Computed values

Crystal	Symmetry	System	expt.	Functional	Remark	Result
CsRbCa$_{2}$As$_{2}$	P4mm, #99	-	-	DFT-LDA	-	volume 33 Å^3/atom
Ba$_{3}$SnS$_{4}$	Pmm2, #25	at 4 GPa	-	DFT (r2SCAN)	-	calculated smallest direct gap 1.367 eV
YCoNi$_{3}$Sn	P2/m, #10	-	-	PET-OMat-S (machine-learned potential)	-	volume 15 Å^3/atom
cadmium diphosphide	Pna2$_{1}$, #33	+1.2% biaxial strain in the (001) plane	unstrained CdP2 (Pna21): volume = 23.07 Å³/atom (diffraction)	PET-OMat-S (machine-learned potential)	-	volume 24 Å^3/atom
Sc$_{3}$H$_{2}$FBr$_{3}$I$_{3}$	Cm, #8	-	-	vdW-DF2	-	calculated band-gap energy 2.1 eV
TaZnGaMg	I-4m2	-	-	MACE-MPA-0 (machine-learned potential)	-	frequency of the lowest Γ-point optical mode (negative values denote imaginary frequencies) 113.3 cm⁻¹
Cd$_{3}$HgZn$_{2}$Te$_{6}$	P3m1, #156	-	-	DFT (PBEsol)	-	hole eff. mass (directional harmonic avg.) 0.112 m₀; isotropic shear modulus μ (Hill approximation) 16.20 GPa; VRH Young's modulus 43.23 GPa; elastic stiffness coefficient c$_{11}$ 65.20 GPa; elastic stiffness coefficient c$_{12}$ 34.05 GPa
Si2Se3S	C2	-	-	LAK	doubtful: it includes the strain energy of another functional's geometry	formation energy per atom -0.5 eV per atom
aluminum arsenide	-	-0.5% biaxial strain in the (111) plane	unstrained AlAs (F-43m): band gap = 2.16 eV	DFT (r2SCAN)	-	calculated band-gap energy 1.8 eV
PrIrPt	Imma, #74	-	-	hybrid DFT (HSE06)	-	calculated band-gap energy 0.0 eV
Ca$_{3}$Mg$_{2}$Cu$_{2}$As$_{4}$	P$\bar{3}$m1, #164	on the lattice of Sr3Mg2Cu2As4	-	PET-OMat-S+D3(BJ) (machine-learned potential)	-	frequency of the lowest Γ-point optical mode (negative values denote imaginary frequencies) 52.20 cm⁻¹
Mg$_{4}$ZnO$_{5}$	R$\bar{3}$m, #166	-	-	TASK	-	calculated band-gap energy 5.4 eV
CsNaH$_{2}$I$_{4}$	I422, #97	-	-	MS0	-	hole eff. mass (directional harmonic avg.) 0.917 m₀
LiHfIrSi	F$\bar{4}$3m, #216	-	-	DFT (r2SCAN)	-	volume 14 Å^3/atom
ZrTiMo2Si2	P4mm	-	-	PET-MAD-S 1.6 (machine-learned potential)	-	frequency of the lowest Γ-point optical mode (negative values denote imaginary frequencies) 131.3 cm⁻¹
Cd$_{4}$Hg$_{2}$STe$_{5}$	P3m1, #156	-	-	DFT (r2SCAN)	-	frequency of the lowest Γ-point optical mode (negative values denote imaginary frequencies) 13.44 cm⁻¹
Be$_{3}$Hg$_{2}$ZnTe$_{6}$	P3m1, #156	-	-	MS0	-	hole eff. mass (directional harmonic avg.) 0.207 m₀
CuGaSeTe	I2$_{1}$2$_{1}$2$_{1}$, #24	+0.8% biaxial strain in the (100) plane	-	r²SCAN+rVV10+SOC	-	volume 24 Å^3/atom
PtZn$_{2}$	P$\bar{3}$m1, #164	-	-	HISS	-	electronic density of states near the Fermi level (within about 0.2 eV) 0.284 states/eV per atom
CaCuPN	P4/nmm, #129	-	-	HSE03	-	calculated band-gap energy 0.0 eV
BeCu$_{2}$SnS$_{4}$	I$\bar{4}$2m, #121	-	-	r²SCAN+SOC	-	calculated band-gap energy 0.3 eV
NaCdAs	P$\bar{6}$m2, #187	-	-	hybrid DFT (HSE06)	-	calculated band-gap energy 0.0 eV
LaPtBiO6	P312	-	-	DFT-LDA	-	electron band mass 0.93 m₀
Cu$_{2}$InGa	P4/mmm, #123	-	-	MACE-MPA-0 (machine-learned potential)	-	volume 16 Å^3/atom